orthorhombic BaSrZr2O6 (Pmm2, No. 25), [100] axis strained uniaxially by -2% by PET-OMat-S (machine-learned potential) → volume 14.7 Å³/atom
PHF2 (P212121), -0.75% biaxial strain in the (001) plane by r2SCAN+D3(BJ) (remark: doubtful) → electron effective mass 0.75 m_e
monoclinic Sc2InAl3Mg3O12 (Cm, No. 8), (001) biaxial strain, ε∥ = +1.5%, ε⊥ = 0 by r2SCAN meta-GGA → computed band gap 4.17 eV
Sc4InBP6 (P3m1) by HSE06 hybrid DFT → computed smallest direct gap 0.411 eV
orthorhombic Rb2PtS2 (Immm, No. 71) by DFT (PBE) → volume 27.3 Å³/atom [measured: volume = 26.33 Å³/atom (diffraction)]
AgCu3O2 (Cmce) by DFT-LDA → volume 13.2 Å³/atom
monoclinic YSc2AlN4 (Cm, No. 8), +1% (001) biaxial strain by GLLB-SC → computed smallest direct gap 2.488 eV
CsCu2I3 (Cmcm), +0.75% biaxial strain in the (010) plane by DFT (PBE) → hole mass (harmonic mean over directions) 1.423 m_e